DFT results

ordered Ga1.5Al0.5O3 in Cm, uniaxial strain ∥ [010]: +0.8%
functional: DFT-PBE
lattice parameter a: 12.26 Å
b: 3.064 Å
lattice parameter c: 5.840 Å
density: 5.183 g/cm3
mean NN distance: 1.878 Å
minimum first-shell distance around O: 1.855 Å

Nb1 O5 W1 in I4mm, under 8 GPa
functional: DFT-PBE
lattice parameter a: 5.259 Å
lattice parameter c: 8.915 Å
density: 4.806 g/cm3
mean NN distance: 1.856 Å
⟨d_NN⟩ (Nb site, 5-fold coordination): 1.912 Å

Li2 Nb1 O6 Ta1 in R3, under 6 GPa
functional: DFT-PBEsol
lattice parameter a: 5.054 Å
lattice parameter c: 13.64 Å
density: 6.335 g/cm3
mean NN distance: 1.914 Å
minimum first-shell distance around Ta: 1.902 Å
longest Ta–X distance (X = first-shell neighbor): 2.061 Å

Al1 In1 N4 Sc2 in Pmmm, biaxial ε_∥ = -0.75%, (001) plane
functional: DFT-PBE
lattice parameter a: 3.106 Å
b: 4.478 Å
lattice parameter c: 6.358 Å
density: 5.403 g/cm3
mean NN distance: 2.162 Å
minimum first-shell distance around N: 2.088 Å

Br3 Cs1 V1 in P6_3/mmc, biaxial ε_∥ = +3%, (0001) plane
functional: DFT-PBEsol
lattice parameter a: 7.684 Å
lattice parameter c: 6.345 Å
density: 4.336 g/cm3
mean NN distance: 2.857 Å
minimum first-shell distance around V: 2.610 Å
longest V–X distance (X = first-shell neighbor): 2.610 Å
experiment: unstrained Br3 Cs1 V1 (P63/mmc): a = 7.57, c = 6.32 Å (diffraction)

Hf3ZrO8 in Amm2, -0.8% uniaxial strain along [100]
functional: DFT-PBEsol
lattice parameter a: 3.544 Å
b: 7.177 Å
lattice parameter c: 10.30 Å
density: 9.565 g/cm3
mean NN distance: 2.070 Å
minimum first-shell distance around Zr: 2.068 Å

fcc Ir in Fm-3m
functional: DFT-PBEsol
lattice parameter a: 3.833 Å
density: 22.67 g/cm3
mean NN distance: 2.711 Å
min. NN distance for Ir: 2.711 Å
experiment: a = 3.84 Å (fcc, 298 K), density = 22.5 g/cm³ (given as specific gravity)

C3 Ge1 Sn4 in P3m1, biaxial ε_∥ = -3.6%, (11-20) plane
functional: rev-vdW-DF2
lattice parameter a: 3.641 Å
lattice parameter c: 12.31 Å
density: 6.630 g/cm3
mean NN distance: 2.219 Å
minimum first-shell distance around C: 2.163 Å
longest C–X distance (X = first-shell neighbor): 2.246 Å

K4 Pd1 Pt1 in R-3m
functional: DFT-PBEsol
lattice parameter a: 5.350 Å
lattice parameter c: 26.21 Å
density: 3.510 g/cm3
mean NN distance: 3.249 Å

Ba2 Hf1 O6 Zr1 in P4/mmm, under 1.5 GPa
functional: DFT-PBEsol
lattice parameter a: 4.152 Å
lattice parameter c: 8.306 Å
density: 7.427 g/cm3
mean NN distance: 2.243 Å
minimum first-shell distance around Hf: 2.062 Å
longest Hf–X distance (X = first-shell neighbor): 2.076 Å

Ge1 O6 Si2 in C2, biaxial ε_∥ = -1%, (001) plane
functional: DFT-PBEsol
lattice parameter a: 8.581 Å
b: 4.881 Å
lattice parameter c: 5.530 Å
density: 3.223 g/cm3
mean NN distance: 1.639 Å
minimum first-shell distance around Ge: 1.739 Å

thallium bismuth sulfide in R-3m, under 2 GPa
functional: DFT-r2SCAN
lattice parameter a: 4.073 Å
lattice parameter c: 21.91 Å
density: 7.557 g/cm3
mean NN distance: 2.905 Å
minimum first-shell distance around Tl: 3.142 Å
longest Tl–X distance (X = first-shell neighbor): 3.142 Å
experiment: TlBiS2 (R-3m) at ambient pressure: a = 4.1, c = 21.9 Å (x-ray diffraction)

Co3Pd in C2/m
functional: DFT-PBEsol
lattice parameter a: 8.797 Å
b: 5.103 Å
lattice parameter c: 4.369 Å
density: 10.15 g/cm3
mean NN distance: 2.440 Å
β (conventional cell): 109.2 deg

As2 P1 Tl1 Zn3 in P-6m2, biaxial ε_∥ = +0.5%, (0001) plane
functional: DFT-r2SCAN
lattice parameter a: 3.972 Å
lattice parameter c: 11.17 Å
density: 6.327 g/cm3
mean NN distance: 2.509 Å
minimum first-shell distance around P: 2.293 Å
longest P–X distance (X = first-shell neighbor): 2.409 Å

Bi1 Cr1 Mn6 O12 in Cm
functional: PBE+U
lattice parameter a: 10.63 Å
b: 7.700 Å
lattice parameter c: 7.448 Å
β (conventional cell): 134.0 deg

Ge2 Mn2 O5 in P-3m1
functional: rev-vdW-DF2
lattice parameter a: 2.869 Å
lattice parameter c: 14.81 Å
density: 5.271 g/cm3
mean NN distance: 2.040 Å